Simulation summary

EuPtAgGe2 (I-4m2) | HSE06 hybrid DFT (remark: not the ground state) | elastic tensor component C13: 70.86 GPa | elastic tensor component C33: 137.3 GPa | elastic tensor component C44: 43.65 GPa | largest on-site spin moment: 6.973 μ_B | Poisson's ratio (Voigt–Reuss–Hill average): 0.311 | polycrystalline longitudinal sound velocity: 3.729 km/s
Sn2Hg2SeTe3 (R3m) | HSE12+SOC | calculated electronic band gap: 0.0 eV
ZrCdAg2 (I-4m2) | PET-OMAD-S (machine-learned potential) | cell volume per atom: 18 Å3/atom
GeSi3C3Sn (Cm), +1% biaxial (010) strain at constant perpendicular cell length | TASK | calculated electronic band gap: 0.4 eV
RbScS2 (R-3m) | DFT-LDA (remark: without LO-TO splitting) | highest Γ-point phonon frequency: 339 1/cm
HgCd4STe4 (R3m), biaxially strained by +1.6% in the (0001) plane | GAM | strain energy: 2.489 meV/atom | average in-plane stress (tensile positive): 0.907 GPa
KIrSe2 (R3m) | BLYP | cell volume per atom: 25 Å3/atom
Pt6Si3Ge (C2/m) | PET-OMat-S (machine-learned potential) | transverse acoustic velocity v_T in polycrystalline form: 2.143 km/s | θ_D^el: 287.2 K
InAl4P3As2 (Imm2), biaxially strained by -1.2% in the (001) plane | BLYP | calculated electronic band gap: 1.7 eV
chalcopyrite GaAlAs2 (I-42d) | PBEsol+D3(BJ) (remark: doubtful: it includes the strain energy of another functional's geometry) | energy relative to the R3m phase: -1.34 meV/atom
Er3InO (Pm-3m), constrained to the Sc3InO lattice | WC | total magnetic moment per atom: 1.5 Bohr magnetons per atom
Rb2YScS4 (P-3m1) | DFT (PBEsol) | cell volume per atom: 25 Å3/atom
GaAlB2P4 (Amm2), -2% biaxial strain in the (001) plane | PET-MAD-S 1.6 (machine-learned potential) | cell volume per atom: 15 Å3/atom
LaInF6 (R-3) | DFT-LDA | calculated direct band gap: 5.949 eV
Y2CuTe (R3m), constrained to the Y2PdTe lattice | DFT (PBEsol) | ρ(300 K): 93 micro-ohm cm
TaNbCo3Cu (R3m), biaxially strained by +1.5% in the (0001) plane | HSE06 hybrid DFT | electronic density of states near the Fermi level (within about 0.2 eV): 0.393 states/eV per atom | strain energy: 7.097 meV/atom | average in-plane stress (tensile positive): 5.871 GPa
Nb3WO8 (Pm-3m), +1.6% uniaxial strain along [111] | DFT (PBEsol) | cell volume per atom: 10 Å3/atom
TiPd2 (I4/mmm), under uniaxial strain of +2% in the [100] direction | PET-OMAD-S (machine-learned potential) | frequency of the lowest Γ-point optical mode (negative values denote imaginary frequencies): 137.6 1/cm
MgSnCl6 (R-3) | HSE06 hybrid DFT | frequency of the lowest Γ-point optical mode (negative values denote imaginary frequencies): 92.68 1/cm
VIr3 (Pm-3m), -1.5% uniaxial strain along [001] | rSCAN | electronic density of states near the Fermi level (within about 0.2 eV): 0.478 states/eV per atom | Fermi-surface average of v_F: 5.215 10⁵ m/s
RbIn2IBr2 (I4/mmm) | r2SCAN meta-GGA | unit cell dimension a: 4.925 Å | c-axis length: 20.43 Å | calculated density: 4.033 g/cm³ | average distance from each atom to its closest neighbor: 3.283 Å | I–neighbour distance averaged over the 6 closest atoms: 3.503 Å
Ti4GaIn (P-6m2) | r2SCAN meta-GGA | frequency of the lowest Γ-point optical mode (negative values denote imaginary frequencies): 75.26 1/cm
Zr2CO (R3m) | HSEsol | calculated electronic band gap: 0.0 eV
BaCdPH (P63mc) | r2SCAN meta-GGA | frequency of the lowest Γ-point optical mode (negative values denote imaginary frequencies): 60.42 1/cm | relative permittivity ε_r (electronic contribution, averaged over directions): 7.597 | zero-frequency electronic refractive index (directional average): 2.756
TaNbInC (P-3m1) | DFT (PBEsol) | ΔH_f: -0.5 eV per atom
ScInGa2N4 (P3m1), under an applied pressure of 4.5 GPa | r2SCAN meta-GGA (remark: without LO-TO splitting) | highest Γ-point phonon frequency: 717 1/cm
copper(III) fluoride (CuF3) (R-3c) | PET-OMAD-S+D3(BJ) (machine-learned potential) (remark: without LO-TO splitting) | highest Γ-point phonon frequency: 565 1/cm
CdBeSeTe (P3m1) | revM06 | calculated electronic band gap: 2.8 eV
WC-type niobium nitride (P-6m2), biaxially strained by -2% in the (10-10) plane | DFT (PBEsol) | cell volume per atom: 10 Å3/atom [lab value: unstrained NbN (P-6m2): volume = 10.44 Å³/atom (diffraction)]
CaMgSn (P63mc) | PET-OMAD-S (machine-learned potential) | ΔH_f: -0.6 eV per atom
ScHfCu4 (P4/mmm) | DFT (PBEsol) (remark: doubtful) | unscreened plasma frequency along c: 2.252 eV | ρλ along the c-axis: 54.02 10⁻¹⁶ Ω m²
SrAg2Al3 (P6/mmm) | optB88-vdW | ΔH_f: -0.3 eV per atom